Simulation summary

MgYAu2Cd2 [P-3m1], +1.5% biaxial strain in the (0001) plane by DFT-PBEsol => lowest optical phonon at the zone centre (negative if imaginary) 49.56 cm⁻¹
Mn3PdC [Pm-3m] by rSCAN (remark: not the ground state) => density of states within about 0.2 eV of the Fermi level 0.805 states/eV per atom, spin polarisation near the Fermi level -65.35 %, largest spin moment on one atom 3.681 μB
Rh2CuAl3 [P4/mmm] by hybrid DFT (HSE06) => density of states within about 0.4 eV of the Fermi level 0.186 states/eV per atom
Mg2YIr2 [I4/mmm] by DFT-PBEsol => density of states within about 0.2 eV of the Fermi level 0.364 states/eV per atom, shear modulus (Hill average) 17.98 GPa, Young's modulus (Hill average) 51.03 GPa, elastic constant C11 138.1 GPa, elastic constant C12 69.42 GPa, elastic constant C13 89.82 GPa
Zr2GaP [R-3m] by hybrid DFT (HSE06) (remark: without LO-TO splitting) => highest zone-center phonon 377 cm⁻¹
RbK2NaI4 [P2/m] by hybrid DFT (HSE06) => transverse speed of sound in a polycrystal 1.361 km/s, elastic Debye temperature 127.5 K
B19 VPt [Pmma], +4.5% uniaxial strain along [001] by DFT-PBEsol => lowest optical phonon at the zone centre (negative if imaginary) 91.27 cm⁻¹
TaWIr6 [P-6m2] by PET-OMat-S (machine-learned potential) => formation energy -0.5 eV per atom
NbIrCo4 [F-43m] by PBEsol+SOC => density of states within about 0.2 eV of the Fermi level 1.536 states/eV per atom, largest spin moment on one atom 1.400 μB, largest orbital moment on one atom, in size 0.096 μB
rock-salt quicklime [Fm-3m] by SOGGA => theoretical band gap 3.5 eV; vs experiment: optical gap 6.9 eV (at an unstated temperature)
ordered AlAs0.2Sb0.8 [R3m], uniaxial strain ∥ [1-100]: +3% by PET-OMat-S (machine-learned potential) (remark: without LO-TO splitting) => highest zone-center phonon 345 cm⁻¹
WTi5C3N3 [P4mm] by DFT (LDA) => theoretical band gap 0.0 eV